Be2PN3 in #36 was studied in DFT-HSE06, where its calculated lowest direct bandgap equals 6.48 eV.
Within DFT-HSE06, Tb2TeSe2 in Immm (remark: 4f levels left out) is found to have a calculated lowest direct bandgap of 2.50 eV and a calculated band gap in the presence of spin-orbit coupling of 1.88 eV.
Measurements on Mg2Si (Fm-3m) find a smallest direct gap of 2.27 eV (antifluorite, E0 transition at k = 0, tentative assignment, electroreflectance). Within DFT-HSE06, Mg2Si in Fm-3m is found to have a calculated lowest direct bandgap of 2.57 eV.
Within DFT-HSE06, Cs13Nb2In6As10 in #2 is found to have a calculated lowest direct bandgap of 0.70 eV.
Within DFT-HSE06, BeInAlTe4 in #82 is found to have a calculated lowest direct bandgap of 1.91 eV.
Within DFT-HSE06, CaCuSF in P4/nmm is found to have a calculated lowest direct bandgap of 2.91 eV.
MgAl2SiN4 in #31 was studied in DFT-HSE06, where its calculated lowest direct bandgap equals 5.80 eV.
double perovskite La2NiPtO6 was studied in DFT-r2SCAN, where its calculated lowest direct bandgap equals 1.96 eV.
Within DFT-HSE06, SrBi2Te4 in #166 is found to have a calculated lowest direct bandgap of 1.29 eV, a calculated band gap in the presence of spin-orbit coupling of 0.34 eV, a theoretical density of 6.59 g/cc and an E_compound − E_competing phases of 39 meV per atom.
Within r2SCANh, ordered Bi2Sn0.5Si2.5O9 in #6 is found to have a calculated lowest direct bandgap of 4.68 eV, a calculated band gap in the presence of spin-orbit coupling of 4.43 eV, a theoretical density of 5.73 g/cc and an E_compound − E_competing phases of 57 meV per atom.
In the lab, TaON (P21/c) shows a smallest direct gap of 2.67 eV (powder, optical) and a band gap of 2.5 eV. Within DFT-HSE06, β-TaON is found to have a calculated lowest direct bandgap of 3.38 eV and a calculated band gap in the presence of spin-orbit coupling of 3.14 eV.
ZnGaPS in #25 was studied in HSE06+D3, where its calculated lowest direct bandgap equals 1.86 eV, its calculated band gap in the presence of spin-orbit coupling equals 1.75 eV, its theoretical density equals 4.19 g/cc and its E_compound − E_competing phases equals 97 meV per atom.
Measurements on Sr3Ga2N4 (Pnna) find a density of 5.204 g/cm³ (orthorhombic, X-ray density). Sr3Ga2N4 in #52 was studied in DFT-HSE06, where its calculated lowest direct bandgap equals 2.78 eV, its calculated band gap in the presence of spin-orbit coupling equals 2.78 eV, its theoretical density equals 5.25 g/cc and its E_compound − E_competing phases equals -11 meV per atom.
Experimentally, Mg2P2O7 (monoclinic, P21/c) has a density of 3.06 g/cm³. Within DFT-HSE06, β-Mg2P2O7 is found to have a calculated lowest direct bandgap of 7.76 eV, a theoretical density of 3.14 g/cc and an E_compound − E_competing phases of 6 meV per atom.
Within DFT-HSE06, Al2GeI8 in C2/m is found to have a calculated lowest direct bandgap of 3.55 eV and a calculated band gap in the presence of spin-orbit coupling of 3.22 eV.
Experimentally, Mg2SiO4 (forsterite, Pnma) has a band gap of 8.8 eV (298 K, approximate value). Within DFT-HSE06, Mg2SiO4 in #36 is found to have a calculated lowest direct bandgap of 6.75 eV.
As measured, Ag2BiO3 (Pnn2) has an optical gap of 1.25 eV (roughly, at an unstated temperature, by spectroscopic ellipsometry, on a polycrystal) and a band gap of 1.25 eV (orthorhombic Pnn2, ceramic, spectroscopic ellipsometry). Ag2BiO3 in #34 was studied in DFT-HSE06, where its calculated lowest direct bandgap equals 1.65 eV and its calculated band gap in the presence of spin-orbit coupling equals 1.59 eV.
Sc2Ti3O9 in C2/m was studied in DFT-HSE06, where its calculated lowest direct bandgap equals 3.12 eV.
Within r2SCAN+rVV10, LaSb3Se6 in P21/m is found to have a calculated lowest direct bandgap of 0.97 eV.
Within DFT-HSE06, BaCdPF in P4/nmm is found to have a calculated lowest direct bandgap of 1.86 eV.
When As2Te2Se (amorphous) is measured, the optical gap is 0.83 eV (298 K, glass; edge at 15% transmission, 0.178 cm thick (absorption about 8 cm-1), optical transmission). As2Te2Se in #166 was studied in DFT-HSE06, where its calculated lowest direct bandgap equals 0.76 eV and its calculated band gap in the presence of spin-orbit coupling equals 0.51 eV.
When Bi2OS2 (P4/nmm) is measured, the optical gap is 0.99 eV (from a Tauc plot that assumes a direct transition, at an unstated temperature, by diffuse reflectance, on a powder). Within DFT-HSE06, Bi2OS2 in #129 is found to have a calculated lowest direct bandgap of 1.31 eV.
Hg2CdTe3 in #9 was studied in DFT-HSE06, where its calculated lowest direct bandgap equals 0.48 eV.
Mg2CdS3 in #43 was studied in DFT-HSE06, where its calculated lowest direct bandgap equals 3.57 eV, its calculated band gap in the presence of spin-orbit coupling equals 3.55 eV, its theoretical density equals 3.02 g/cc and its E_compound − E_competing phases equals 15 meV per atom.